Calculated properties

SnTe (No. 194) was studied in LAK, where its average volume per atom equals 35.6 Å3/atom. When SnTe (Fm-3m) is measured, the volume is 31.55 Å³/atom (diffraction).